PET-OMat-S (machine-learned potential) predicts that KIn2CSb (space group P4mm) has a GH of 9.70 GPa, a VRH-averaged elastic modulus E of 25.61 GPa, an elastic stiffness constant C11 of 45.73 GPa, an elastic stiffness constant C12 of 40.36 GPa, an elastic stiffness constant C13 of 11.44 GPa and an elastic stiffness constant C33 of 24.03 GPa.
MEAM (force field) predicts that Co7Mn (space group #123) has a GH of 60.16 GPa, a VRH-averaged elastic modulus E of 163.5 GPa, an elastic stiffness constant C11 of 216.6 GPa, an elastic stiffness constant C12 of 181.0 GPa, an elastic stiffness constant C13 of 181.3 GPa and an elastic stiffness constant C33 of 216.7 GPa.
PET-MAD-S 1.6+D3(BJ) (machine-learned potential) gives Bi3SbSe6 (space group #160) a GH of 19.84 GPa, a VRH-averaged elastic modulus E of 50.12 GPa, an elastic stiffness constant C11 of 73.43 GPa, an elastic stiffness constant C12 of 22.06 GPa, an elastic stiffness constant C13 of 22.54 GPa and an elastic stiffness constant C33 of 44.90 GPa.
PET-MAD-S 1.6 (machine-learned potential) gives As2Ga2P2PbSn (space group #8) a GH of 28.22 GPa, a VRH-averaged elastic modulus E of 73.33 GPa, a ν_VRH of 0.299, a longitudinal wave velocity of the polycrystalline aggregate of 3.917 km s⁻¹, a transverse elastic wave velocity in the polycrystal of 2.096 km s⁻¹ and a Debye temperature from elastic constants of 249.2 K.
MACE-MPA-0 (machine-learned potential) predicts that Sc2BaSnO6 (space group R3) has a GH of 57.83 GPa, a VRH-averaged elastic modulus E of 150.2 GPa, an elastic stiffness constant C11 of 236.7 GPa, an elastic stiffness constant C12 of 92.23 GPa, an elastic stiffness constant C13 of 72.36 GPa and an elastic stiffness constant C33 of 185.9 GPa.
GFN1-xTB (tight binding) predicts that SnSi7 (space group P-43m) has a GH of 39.57 GPa, a VRH-averaged elastic modulus E of 102.8 GPa, an elastic stiffness constant C11 of 124.5 GPa, an elastic stiffness constant C12 of 65.49 GPa, an elastic stiffness constant C44 of 48.14 GPa and a ν_VRH of 0.299.
PET-OMat-S (machine-learned potential) gives Si2TaTi (space group #166) a GH of 35.42 GPa, a VRH-averaged elastic modulus E of 97.24 GPa, an elastic stiffness constant C11 of 183.9 GPa, an elastic stiffness constant C12 of 81.23 GPa, an elastic stiffness constant C13 of 118.1 GPa and an elastic stiffness constant C33 of 141.9 GPa.
PBEsol predicts that In3GaP4 (space group P-43m) has a GH of 35.90 GPa, a VRH-averaged elastic modulus E of 92.05 GPa, an elastic stiffness constant C11 of 102.1 GPa, an elastic stiffness constant C12 of 54.52 GPa and an elastic stiffness constant C44 of 47.31 GPa.
MACE-MPA-0 (machine-learned potential) gives PdTh2 (space group #140) a GH of 25.83 GPa, a VRH-averaged elastic modulus E of 70.05 GPa, an elastic stiffness constant C11 of 114.3 GPa, an elastic stiffness constant C12 of 76.80 GPa, an elastic stiffness constant C13 of 59.49 GPa and an elastic stiffness constant C33 of 111.8 GPa.
vdW-DF-C09 predicts that Cl2Zn (space group #166) has a GH of 18.59 GPa, a VRH-averaged elastic modulus E of 47.12 GPa, an elastic stiffness constant C11 of 88.12 GPa, an elastic stiffness constant C12 of 28.32 GPa and an elastic stiffness constant C13 of 15.11 GPa.
MACE-MPA-0 (machine-learned potential) predicts that Sr2HfSnO6 (space group P4/m) has a GH of 89.64 GPa, a VRH-averaged elastic modulus E of 222.9 GPa, an elastic stiffness constant C11 of 240.3 GPa, an elastic stiffness constant C12 of 87.20 GPa, an elastic stiffness constant C13 of 87.71 GPa and an elastic stiffness constant C33 of 304.5 GPa.
EAM (force field) gives Ta5W3 (space group #35) a GH of 92.13 GPa, a VRH-averaged elastic modulus E of 243.8 GPa, a ν_VRH of 0.323, a longitudinal wave velocity of the polycrystalline aggregate of 4.467 km s⁻¹, a transverse elastic wave velocity in the polycrystal of 2.282 km s⁻¹ and a Debye temperature from elastic constants of 295.5 K.
Experimentally, AlO3Sc (perovskite, Pnma) has a shear modulus of 140 GPa (isotropic aggregate value). MACE-MPA-0+D3(BJ) (machine-learned potential) predicts that AlO3Sc (space group #155) has a GH of 101.4 GPa, a VRH-averaged elastic modulus E of 259.9 GPa, an elastic stiffness constant C11 of 363.8 GPa, an elastic stiffness constant C12 of 150.3 GPa, an elastic stiffness constant C13 of 116.3 GPa and an elastic stiffness constant C33 of 301.4 GPa.
Experiment gives O2Si (P3221) a shear modulus of 45 GPa (quartz, isotropic polycrystalline average), a Young's modulus of 76 GPa (quartz, single crystal, whisker, tensile along whisker axis), a C11 of 86 GPa (quartz, single crystal), a C12 of 6.7 GPa (α (trigonal), single crystal, 298 K), a C13 of 11.9 GPa (α quartz, single crystal) and a C33 of 107.2 GPa (α-quartz, 298 K, constant electric field). rigid-ion Morse (force field) gives α-quartz O2Si (space group #154) a GH of 40.71 GPa, a VRH-averaged elastic modulus E of 90.01 GPa, an elastic stiffness constant C11 of 86.54 GPa, an elastic stiffness constant C12 of 8.80 GPa, an elastic stiffness constant C13 of 11.79 GPa and an elastic stiffness constant C33 of 106.3 GPa.
r2SCAN gives anti-Ruddlesden–Popper Ca4As2O (space group I4/mmm) a GH of 45.69 GPa, a VRH-averaged elastic modulus E of 110.2 GPa, an elastic stiffness constant C11 of 138.8 GPa, an elastic stiffness constant C12 of 21.96 GPa and an elastic stiffness constant C13 of 30.38 GPa.
PBE predicts that Be3HgS3Se (space group #156) has a GH of 33.90 GPa, a VRH-averaged elastic modulus E of 87.98 GPa, an elastic stiffness constant C11 of 118.1 GPa, an elastic stiffness constant C12 of 43.22 GPa and an elastic stiffness constant C13 of 39.29 GPa.
PET-OMat-S (machine-learned potential) predicts that ReFe9 (space group P-6m2) has a GH of 88.32 GPa, a VRH-averaged elastic modulus E of 216.7 GPa, an elastic stiffness constant C11 of 302.8 GPa, an elastic stiffness constant C12 of 137.8 GPa, an elastic stiffness constant C13 of 21.99 GPa and an elastic stiffness constant C33 of 252.3 GPa.
PBE+D4 predicts that As4In5P (space group #160) (remark: doubtful) has a GH of 25.40 GPa, a VRH-averaged elastic modulus E of 66.20 GPa, an elastic stiffness constant C11 of 95.04 GPa, an elastic stiffness constant C12 of 40.63 GPa, an elastic stiffness constant C13 of 32.46 GPa and an elastic stiffness constant C33 of 103.9 GPa.
Experiment gives F3KMg (Pm-3m) a shear modulus of 48.86 GPa (perovskite, single crystal, 298 K, Hill average of single-crystal constants, ultrasonic pulse), a C11 of 138.5 GPa (298 K, ultrasonic pulse superposition), a C12 of 44.1 GPa (298 K, ultrasonic pulse superposition) and a C44 of 49.83 GPa. WC gives cubic perovskite F3KMg a GH of 46.01 GPa, a VRH-averaged elastic modulus E of 113.4 GPa, an elastic stiffness constant C11 of 134.4 GPa, an elastic stiffness constant C12 of 38.72 GPa and an elastic stiffness constant C44 of 44.82 GPa.
rev-vdW-DF2 gives epsilon-GaTe (space group P-6m2) a GH of 15.41 GPa, a VRH-averaged elastic modulus E of 38.29 GPa, an elastic stiffness constant C11 of 67.88 GPa, an elastic stiffness constant C12 of 20.16 GPa and an elastic stiffness constant C13 of 9.99 GPa.
MACE-MPA-0 (machine-learned potential) gives Br10K3ORu2 (space group #139) a GH of 6.28 GPa, a VRH-averaged elastic modulus E of 16.40 GPa, an elastic stiffness constant C11 of 22.21 GPa, an elastic stiffness constant C12 of 7.65 GPa, an elastic stiffness constant C13 of 11.41 GPa and an elastic stiffness constant C33 of 22.74 GPa.
PET-OMat-S (machine-learned potential) predicts that C4HfZr3 (space group #221) has a GH of 158.8 GPa, a VRH-averaged elastic modulus E of 385.5 GPa, an elastic stiffness constant C11 of 461.5 GPa, an elastic stiffness constant C12 of 105.6 GPa, an elastic stiffness constant C44 of 147.2 GPa and a ν_VRH of 0.213.
SevenNet-0 (machine-learned potential) gives Ge2O8SnZr (space group #65) a GH of 99.02 GPa, a VRH-averaged elastic modulus E of 254.1 GPa, a ν_VRH of 0.283, a longitudinal wave velocity of the polycrystalline aggregate of 7.446 km s⁻¹, a transverse elastic wave velocity in the polycrystal of 4.095 km s⁻¹ and a Debye temperature from elastic constants of 605.2 K.
GFN1-xTB (tight binding) predicts that TiS3 (space group P21/m) (remark: doubtful) has a GH of 26.15 GPa, a VRH-averaged elastic modulus E of 68.41 GPa and a ν_VRH of 0.308.
MACE-MPA-0+D3(BJ) (machine-learned potential) gives As2BIn7P6 (space group #6) a GH of 25.89 GPa and a VRH-averaged elastic modulus E of 69.26 GPa.
MACE-MPA-0 (machine-learned potential) predicts that B5GaP6 (space group #8) has a GH of 73.87 GPa and a VRH-averaged elastic modulus E of 186.0 GPa.
PET-OMAD-S (machine-learned potential) predicts that Bi2CdS4 (space group #122) has a GH of 19.88 GPa, a VRH-averaged elastic modulus E of 52.63 GPa, an elastic stiffness constant C11 of 89.36 GPa, an elastic stiffness constant C12 of 28.77 GPa, an elastic stiffness constant C13 of 37.32 GPa and an elastic stiffness constant C33 of 64.38 GPa.
Experiment gives Pd (Fm-3m) a shear modulus of 43 GPa (polycrystal, 298 K, coarse-grained, ultrasonic), a Young's modulus of 117 GPa (cold worked), a C11 of 224 GPa (single crystal, 298 K), a C12 of 177.1 GPa (single crystal, 293 K, ultrasonic) and a C44 of 71.73 GPa (cubic, single crystal, 300 K). EAM (force field) predicts that Pd (space group Fm-3m) has a GH of 49.35 GPa, a VRH-averaged elastic modulus E of 136.5 GPa, an elastic stiffness constant C11 of 232.7 GPa, an elastic stiffness constant C12 of 175.7 GPa and an elastic stiffness constant C44 of 71.25 GPa.
PET-OMAD-S+D3(BJ) (machine-learned potential) predicts that AlAs3Ga3Sb (space group #38) has a GH of 34.75 GPa, a VRH-averaged elastic modulus E of 88.38 GPa, a ν_VRH of 0.272, an empirical Vickers hardness estimate of 5.247 GPa, a longitudinal wave velocity of the polycrystalline aggregate of 4.630 km s⁻¹ and a transverse elastic wave velocity in the polycrystal of 2.592 km s⁻¹.
PBE predicts that AlInN4Sc2 (space group #12) has a GH of 117.2 GPa, a VRH-averaged elastic modulus E of 292.4 GPa, a ν_VRH of 0.247, a longitudinal wave velocity of the polycrystalline aggregate of 8.083 km s⁻¹ and a transverse elastic wave velocity in the polycrystal of 4.683 km s⁻¹.
BLYP gives wurtzite MgTe (space group P63mc) a GH of 14.11 GPa, a VRH-averaged elastic modulus E of 37.00 GPa, an elastic stiffness constant C33 of 59.24 GPa, an elastic stiffness constant C44 of 13.14 GPa and a transverse elastic wave velocity in the polycrystal of 2.012 km s⁻¹.
PET-MAD-S 1.6 (machine-learned potential) predicts that BiCs2SbTe4 (space group #12) has a GH of 12.59 GPa, a VRH-averaged elastic modulus E of 32.29 GPa, a ν_VRH of 0.282, a longitudinal wave velocity of the polycrystalline aggregate of 2.712 km s⁻¹, a transverse elastic wave velocity in the polycrystal of 1.495 km s⁻¹ and a Debye temperature from elastic constants of 144.1 K.